Calculated properties

With TM, we obtain for HfSnS4 (space group Cm) a theoretical band gap of 1.28 eV.

As measured, CdS (F-43m) has a volume of 24.81 Å³/atom (diffraction). Calculations on tetragonal CdS (space group P4_2/mnm) with DFT-LDA yield a volume of 24.9 Å³/atom.

Calculations on VMoGe4 (space group C2/m) with hybrid DFT (HSE06) yield a lowest optical phonon at the zone centre (negative if imaginary) of 140.1 cm⁻¹.

With DFT (r2SCAN), we obtain for hexagonal Nb4Au3 (space group P6/mmm) (remark: without LO-TO splitting) a top optical phonon of 265 cm-1.

Calculations on monoclinic ordered Zr0.5Ti0.5Si2 (space group C2/m) with DFT (PBEsol) yield a volume of 15.0 Å³/atom.

Calculations on rhombohedral ordered Zr0.75Ti0.25S2 (space group R-3m) (at 8 GPa) with optB88-vdW yield a volume of 19.6 Å³/atom.

With rVV10, we obtain for orthorhombic LiRhF4 (space group Cmmm) an elastic Debye temperature of 357.4 K.

Calculations on orthorhombic LuCoC2 (space group Amm2) (+2.25% shear strain between [001] and [010]) with HSE12 yield a lowest optical phonon at the zone centre (negative if imaginary) of 158.9 cm⁻¹.

Calculations on cubic Si3N4 (+2% biaxial strain in the (111) plane) with DFT (PBEsol) yield a lowest optical phonon at the zone centre (negative if imaginary) of 296.6 cm⁻¹.

With vdW-DF3-opt2, we obtain for Ba2SrIn2 (space group P-3m1) a volume of 41.4 Å³/atom.

Experiment gives unstrained CdSe (zincblende, F-43m) a zone-centre TO phonon of 169 cm⁻¹ (300 K). With hybrid DFT (HSE06), we obtain for zincblende CdSe (-3% uniaxial strain along [110]) (remark: without LO-TO splitting) a top optical phonon of 168 cm-1.

Calculations on monoclinic SnPb2ZnSeTe3 (space group Pm) with TASK yield a hole mass (harmonic mean over directions) of 0.227 m_e.